Simulation summary

| formula | space group | system | theory | remark | calculated E_gap [eV] | experimental value |
|---|---|---|---|---|---|---|
| ordered Sc0.75Ga0.25N | No. 47 | under biaxial strain of +2.4% in the (010) plane | HSE06 | - | 1.60 | - |
| TiNb2Ru3 | No. 123 | - | optB86b-vdW | - | 0.00 | - |
| Li2O | No. 136 | (110)-plane biaxial strain: -3.6%, cell clamped out of plane | HSE06 | - | 5.07 | unstrained Li2O (Fm-3m): band gap = 8.0 eV (single crystal) |
| cubic BaZrO3 | Pm-3m | -2% uniaxial strain along [001] | B3PW91 | - | 4.83 | BaZrO3 (Pm-3m): optical gap = 4.76 eV (assuming an indirect gap, at an unstated temperature, from a Tauc plot of transmission, on a single crystal) |
| KAgZn3O4 | No. 8 | under biaxial strain of +2.4% in the (010) plane | HSE06 | - | 1.63 | - |
| YGaAlAs3 | No. 20 | - | optB88-vdW | - | 0.99 | - |
| RbMgP | No. 129 | - | MS2 | - | 2.15 | - |
| CaMgAu2In2 | No. 164 | - | r2SCAN+SOC | - | 0.00 | - |
| ordered ZnGe0.5Si0.5N2 | No. 82 | - | evGW0@r2SCAN | - | 4.42 | - |
| 3R-AgInO2 | - | - | HSE06 | - | 1.67 | band gap = 2.05 eV (3-layer polytype, powder, diffuse reflectance) |
| Nb3Ta4Mo | No. 123 | - | PBEsol | - | 0.00 | - |
| LiPd2H | Fd-3m | - | LDA | - | 0.00 | - |
| MgCN2 | No. 166 | under uniaxial strain of -2.4% in the [11-20] direction | HSE06 | - | 4.98 | - |
| Mg2CdHg4S7 | No. 160 | - | PBEsol | - | 0.16 | - |
| AgRhPbS4 | No. 74 | - | optB88-vdW | - | 0.18 | - |
| MoN | I4/mmm | on the lattice of CrN | HSE03 | - | 0.00 | unstrained MoN (phase not stated): band gap = 0 eV (a metal, no gap) |
| 4H-ZnS | No. 186 | +6.75% shear deformation between [1-100] and [11-20] | HSE06 | - | 3.24 | unstrained ZnS (4H, P63mc): band gap = 3.85 eV |
| ordered MnS0.4Te0.6 | No. 160 | - | HSE06 | not the ground state | 1.01 | - |
| ordered Ta0.5Nb0.5As2 | No. 8 | uniaxial ε_[001] = +3%, ε⊥ = 0 | WC | - | 0.00 | - |
| Cu2Si | No. 63 | - | PBEsol | - | 0.00 | - |
| AlBiO4 | No. 65 | - | HSE06 | - | 1.64 | - |
| Li2BaSnTe2Se2 | Fmm2 | on the lattice of Li2SrSnTe2Se2 | N12-SX | - | 1.76 | - |
| Lu2BiSbO6 | R3 | +1% biaxial strain in the (0001) plane, other dimensions held | PBEsol | - | 2.85 | - |
| PtAu4 | No. 87 | - | MS-B86bl | - | 0.00 | - |